DFT results

crystal & space group & system & theory & result & experimental value \\
\hline
ScAlP2 & P-4m2 & - & GGA-PBE & electron effective mass m* 0.54 mₑ & - \\
cubic ScN & - & - & GGA-PBEsol & volume per atom 11.2 Å³ per atom & volume = 10.94 Å³/atom (diffraction) \\
CsCl-type YIn & - & - & DFT-LDA & volume per atom 24.5 Å³ per atom & volume = 27.65 Å³/atom (diffraction) \\
NaCl-type LiI & - & +2% axial strain in the [001] direction & PBE+SOC & calculated lowest direct bandgap 3.833 eV & unstrained LiI (Fm-3m): band gap = 5.9 eV \\